Computed values

NbRuSi (space group P-6m2) / SCAN / volume: 15 A^3/atom
Na2CsH3 (space group Immm) / DFT-r2SCAN / volume: 20 A^3/atom
antiperovskite Ca3NBi (space group Pm-3m), under an applied pressure of 2 GPa / DFT-PBEsol / volume: 22 A^3/atom [measured: Ca3NBi (Pm-3m) at ambient pressure: volume = 23.36 Å³/atom (diffraction)]
RhCoLa2Si6 (space group Amm2) / HISS / volume: 17 A^3/atom
tungsten silicide (space group Fddd) / DFT-HSE06 / volume: 13 A^3/atom [measured: WSi2 (I4/mmm): volume = 13.48 Å³/atom (diffraction)]
CuAuSrSi2 (space group I-4m2) / DFT-HSE06 / volume: 19 A^3/atom
L12 Rh3Ta, +2.4% uniaxial deformation along [001] / DFT-PBEsol / volume: 14 A^3/atom [measured: unstrained Rh3Ta (Pm-3m): volume = 14.38 Å³/atom (diffraction)]
Li2SrSiTe4 (space group I222) / DFT-PBEsol / volume: 29 A^3/atom
La2Cd (space group Cmcm) / DFT-PBEsol / volume: 31 A^3/atom
MgSc2In (space group C2/m) / DFT-PBEsol / volume: 22 A^3/atom
Y2OsAgC (space group P4/mmm) / HISS / volume: 19 A^3/atom
rock-salt ZrN (space group Fm-3m), -2.4% uniaxial strain along [001] / revTPSS / volume: 12 A^3/atom [measured: unstrained ZrN (Fm-3m): volume = 11.99 Å³/atom (diffraction)]